[MACE-MPA-0 (machine-learned potential)] AlB2-type ZrB2 [P6/mmm], +4.5% shear strain between [11-20] and [1-100]: lowest optical phonon at the zone centre (negative if imaginary) = 396.4 cm⁻¹
[PBEsol+D4] rhombohedral ordered Cs0.5K0.5H [#160]: lowest optical phonon at the zone centre (negative if imaginary) = 60.47 cm⁻¹, mean electronic relative permittivity = 3.233, long-wavelength refractive index (mean over directions) = 1.798, birefringence (extraordinary less ordinary index) = 0.033
[DFT-PBEsol] hexagonal ZnZr5 [#189]: formation energy = -0.03 eV per atom
[DFT-PBEsol] Y2C electride: formation energy = -0.33 eV per atom
[DFT-HSE06] rhombohedral AgCa2LiBr6 [#146], +3% uniaxial strain along [1-100] (remark: without LO-TO splitting): highest zone-center phonon frequency = 218 cm⁻¹
[HSEsol] cubic Ni2FeGe [#225]: density of states within about 0.2 eV of the Fermi level = 0.322 states/eV per atom, spin polarisation near the Fermi level = -13.70 %, shear modulus (Hill average) = 49.59 GPa, Young's modulus (Hill average) = 137.6 GPa, elastic constant C11 = 220.9 GPa, elastic constant C12 = 195.7 GPa
[DFT-HSE06] Fe2Si [P-3m1]: largest spin moment on one atom = 3.092 μB
[MS2] MgAgAs-type SnAuSc: formation energy = -0.87 eV per atom
[AM05] tetragonal GaBAs2 [#115]: volume = 17.9 Å³ per atom
[r2SCAN+SOC] ZnSnS2 [C2/m] (remark: doubtful: the gap is so narrow that the bands may be crossed or inverted): calculated smallest direct gap = 0.939 eV
[DFT-HSE06] tetragonal AgLa5 [#123], +3% biaxial strain in the (110) plane, other dimensions held: calculated band gap = 0.00 eV
[DFT-PBEsol] tetragonal SnCu2SiP4 [#82]: volume = 19.0 Å³ per atom
[DFT-r2SCAN] tetragonal BeMgGe2P4 [#82], -1.2% biaxial strain in the (001) plane: static dielectric constant = 11.0
[DD-RSH-CAM+SOC] cubic HfMg6O8 [#225], on the lattice of Mg6GeO8: calculated smallest direct gap = 8.822 eV
[DFT-HSE06] gamma′-AlNi3 [#221], -1% uniaxial strain along [001]: net magnetic moment = 0.30 μB per atom [experiment: unstrained AlNi3 (L12, Pm-3m): saturation moment per atom 0.0575 μB]
[WC] Ta2Nb2Au [C2/m]: density of states within about 0.4 eV of the Fermi level = 0.933 states/eV per atom
[DFT-PBEsol] rhombohedral AlGa5InSb7 [#160] (remark: without LO-TO splitting): highest zone-center phonon frequency = 316 cm⁻¹
[r2SCANh] BiRhI6 [C2], -2.25% uniaxial strain along [100]: calculated smallest direct gap = 2.030 eV
[DFT-r2SCAN] monoclinic ordered Sn0.5Ge1.5C [#8], at 4 GPa: volume = 15.9 Å³ per atom
[TASK] tetragonal BeMgSi2As4 [#82]: calculated smallest direct gap = 2.000 eV
[DD-r2SCANH] monoclinic PbGe2Te3 [#8], +2% biaxial strain in the (001) plane, other dimensions held: calculated band gap = 0.92 eV
[optB88-vdW] BaAuAs2 [Cmcm]: formation energy = -0.69 eV per atom
[MACE-MPA-0 (machine-learned potential)] rhombohedral ZrYN2 [#166]: lowest optical phonon at the zone centre (negative if imaginary) = 130.8 cm⁻¹
[DFT (LDA)] orthorhombic Ag2Ta [#63]: density of states within about 0.4 eV of the Fermi level = 0.664 states/eV per atom
[DFT-HSE06] YScGe [P4/nmm]: calculated band gap = 0.00 eV
[B1WC] monoclinic BaThRbCsS4 [#10], on the lattice of CsRbThPbS4: calculated band gap = 3.06 eV
[PET-OMat-S (machine-learned potential)] rhombohedral Al2In3P3Sb2 [#160]: shear modulus (Hill average) = 26.82 GPa, Young's modulus (Hill average) = 68.62 GPa, elastic constant C11 = 88.88 GPa, elastic constant C12 = 33.13 GPa, elastic constant C13 = 28.99 GPa, elastic constant C33 = 107.0 GPa
[DFT-PBEsol] Hg3PtSn8 [Pm-3m]: volume = 26.7 Å³ per atom
[DFT-HSE06] trigonal Ga3BN2P2 [#156], on the lattice of Al3BN2P2: density of states within about 0.2 eV of the Fermi level = 0.035 states/eV per atom
[DFT-HSE06] C38-type AlMnGe, at 15 GPa: net magnetic moment = 1.03 μB per atom [experiment: AlMnGe (P4/nmm): net moment 0.567 μB/atom (extrapolated to 0 K, by magnetisation measurements, on a single crystal)]
[DFT-HSE06] AuPd4In [P3m1]: volume = 16.5 Å³ per atom
[DFT-r2SCAN] monoclinic AuAg2Na3F6 [#12], -1.6% biaxial strain in the (001) plane: longest distance from Ag to its first shell of neighbours = 2.076 Å, strain normal to the (001) plane = 0.739 %